DFT results

| formula | space group | case | functional | remark | result | experiment |
|---|---|---|---|---|---|---|
| Ti5CN4 | R-3m | - | r2SCAN, from the optical spectrum | - | intraband plasma energy ħω_p 6.60 eV | - |
| Ag2BeGeO4 | Pc, No. 7 | - | DFT (r2SCAN) | - | heat of formation -1.46 eV per atom | - |
| magnesium mercury telluride MgHg4Te5 | I-4, No. 82 | - | r2SCAN+rVV10 | - | B0 42 GPa | - |
| Co7Al3 | C2/m | (010) surface | DFT (r2SCAN) | - | surface energy σ 2.26 J/m2 | - |
| In2O7Si2 | P2_1/c, No. 14 | temperature: 300 | Boltzmann equation in the hybrid HSE06 | - | orientationally averaged κph at T = 300 K from the BTE with HSE06 force constants 6.21 W/mK; lattice contribution to the thermal conductivity at 300 K, minimized over direction (Boltzmann equation, HSE06 hybrid functional) 5.33 W/mK; highest-to-lowest directional ratio of lattice thermal conductivity κl at 300 K obtained by solving the BTE with HSE06 1.39; mean frequency-normalised phonon linewidth at 300 K from HSE06 Boltzmann transport 1.72 %; κC/(κP + κC) at 300 K (phonon BTE, HSE06) 4.61 % | - |
| platinum nickel germanide Pt2NiGe | Fmmm, No. 69 | - | isotropic Eliashberg theory in r2SCAN | - | Tc (isotropic Migdal–Eliashberg) 0.0 K | - |
| Ba2NiWO6 | Fm-3m | - | r2SCAN+U | without LO-TO splitting | maximum zone-center phonon frequency (no LO-TO splitting) 814 1/cm | highest zone-centre phonon = 816 cm⁻¹ (powder, Raman) |
| Mg3N2 | Ia-3 | - | DFT (r2SCAN) | - | shear modulus of elasticity 86 GPa; Young's modulus 207 GPa | - |
| Ag2GeSTe2(201) | Cmc2_1, No. 36 | - | r2SCAN+rVV10 | perhaps lowered by a distortion | surface energy σ 0.34 J/m2 | - |
| hafnium selenide HfSe3 | P2_1/m, No. 11 | scheme: MBD-FI, parts: layers | HSE06 without dispersion (on r2SCAN+rVV10's structures) | - | exfoliation energy (HSE06, no vdW correction) -1.5 meV/Å² | - |
| Ga2SnTe | I-42d | - | hybrid DFT (HSE06) | - | calculated Eg^dir 0.57 eV; calculated fundamental gap including spin–orbit effects 0.37 eV; mass density 5.33 g/cc; energy above the lowest-energy combination of other phases 33 meV per atom | - |
| ZrOTe | P4/nmm | carriers: holes | HSE06 without spin-orbit coupling, at 300 K | - | m*_DOS,h (HSE06, w/o SOC) 2.63 m₀ | - |